Computed values

## L12 PtFe₃ (Pm3̄m)
SevenNet-0 (machine-learned potential) results
atomic volume: 13.1 Å^3/atom
experiment: volume = 12.97 Å³/atom (diffraction)

## chalcopyrite SnZnP₂, uniaxially strained by -3% along [001]
GGA-PBEsol results
atomic volume: 22.1 Å^3/atom

## La4Ni3O10 (I4/mmm), +0.8% biaxial strain in the (001) plane
GGA-PBEsol results
atomic volume: 11.7 Å^3/atom
experiment: unstrained La4Ni3O10 (Cmce): volume = 12.16 Å³/atom (diffraction)

## FeB-type YCu (Pnma)
r²SCAN results
atomic volume: 21.5 Å^3/atom